| Crystal | Space group | System | measured | Method | Remark | Result |
|---|---|---|---|---|---|---|
| V3S2 | I4/mmm, #139 | under an applied pressure of 6 GPa | - | rVV10 | - | density of states within about 0.2 eV of the Fermi level 0.705 states/eV per atom |
| magnesium selenide | P42/mnm, #136 | - | - | r²SCAN | - | volume 27.3 Å³/atom |
| Al2Au2SSe3 | C2, #5 | - | - | r²SCAN | - | hole mass (harmonic mean over directions) 1.067 m_e |
| AuBaSi3 | I4mm, #107 | - | - | OFR2 | - | density of states within about 0.2 eV of the Fermi level 0.243 states/eV per atom |
| InCu2Pt | I-4m2, #119 | - | - | HSEsol+SOC | - | volume 14.3 Å³/atom |
| PtRh2YB | P4/mmm, #123 | constrained to the LaRh2PtB lattice | - | optB88-vdW | - | density of states within about 0.2 eV of the Fermi level 0.074 states/eV per atom |
| AlMnF5 | Immm, #71 | +0.8% (100) biaxial strain | unstrained AlMnF5 (Cmcm): volume 12.03 Å³/atom (diffraction) | r2SCAN+rVV10 | - | volume 12.2 Å³/atom |
| In2Ag | P63/mmc, #194 | - | In2Ag (C16, I4/mcm): band gap 0 eV (a metal, no gap) | r²SCAN | - | theoretical band gap 0.00 eV |
| delafossite silver indium oxide | - | -3% strain along [11-20], no Poisson relaxation | - | GGA-PBEsol | - | lowest optical phonon at the zone centre (negative if imaginary) 80.91 cm⁻¹ |
| trigonal BaSi2 | P-3m1 | - | BaSi2 (Pnma): bulk modulus 27.94 GPa (powder, high-pressure X-ray diffraction) | PET-OMAD-S (machine-learned potential) | - | bulk modulus 52 GPa |
| In2Au2MgSr | P-3m1, #164 | - | - | GGA-PBEsol | - | density of states within about 0.2 eV of the Fermi level 0.400 states/eV per atom |
| PdRb2P2 | Cmcm, #63 | - | - | optB88-vdW | doubtful: it includes the strain energy of another functional's geometry | formation energy -0.58 eV/atom |
| Zr2ScN2 | Immm, #71 | - | - | r²SCAN | - | resistivity at 300 K 41.3 μΩ cm |
| SiPtO4 | P2/m | - | - | MACE-MPA-0 (machine-learned potential) | doubtful | formation energy -1.59 eV/atom |
| Au2Ag4NaRbS4 | C2/m, #12 | - | - | r²SCAN | - | electron effective mass 0.36 m_e |
| MgHg6Te7 | R3m | -0.8% uniaxial strain along [0001] | - | HSE | - | theoretical smallest direct gap 0.164 eV |
| AuPd3 | I4/mmm, #139 | - | - | r²SCAN | doubtful | density of states within about 0.2 eV of the Fermi level 1.512 states/eV per atom; mean Fermi velocity 2.452 10⁵ m/s |
| ZnPt2Sc | P4/mmm, #123 | - | - | HSE | - | bulk modulus 163 GPa |
| Pt3Ti5 | P-4m2, #115 | - | - | WC | doubtful: it includes the strain energy of another functional's geometry | formation energy -0.81 eV/atom |
| InLaOTe2 | Aem2, #39 | - | - | r²SCAN | - | hole mass (harmonic mean over directions) 0.446 m_e; highest zone-centre vibration of the computed cell 462.5 cm⁻¹ |
| Sr5SSe4 | I4/mmm | at 2 GPa | - | r²SCAN | without LO-TO splitting | highest zone-center phonon 244 cm-1 |
| IrTi2Si2 | Immm, #71 | - | - | HSE | without LO-TO splitting | highest zone-center phonon 521 cm-1 |
| delafossite CoPdO2 | R-3m, #166 | +0.5% uniaxial deformation along [0001] | unstrained CoPdO2 (delafossite, R-3m): band gap 0 eV (metallic, no gap) | LDA (VWN) | - | theoretical band gap 0.00 eV |
| Pt6Rh4NdLa | Immm, #71 | - | - | PET-OMat-S (machine-learned potential) | - | bulk modulus 175 GPa |